Comparing methods with experiment: lattice constant c

KNdTe2 (R-3m): calculated: PBEsol 24.13 Å | lab: 24.439 Å (single crystal, single-crystal X-ray diffraction)
Ba3SrNb2O9 (P63/mmc): calculated: PBE 16.01 Å; PBEsol 15.86 Å; r²SCAN 15.9 Å | lab: 15.38 Å (diffraction)
ThCr2Si2-type NpCo2Si2: calculated: PBEsol 9.792 Å | lab: 9.732 Å (ThCr2Si2 type)
Cr2GaC (P63/mmc): calculated: r²SCAN 12.47 Å; PBE 12.52 Å; PBE0 12.71 Å; r²SCAN+rVV10 12.43 Å; HSE06 12.89 Å; LDA 12.26 Å; vdW-DF-cx 12.39 Å; BEEF-vdW 12.6 Å | lab: 12.605 Å (powder XRD); 12.61 Å; 12.651 Å (Cr2AlC type); 12.606 Å (295 K, powder XRD)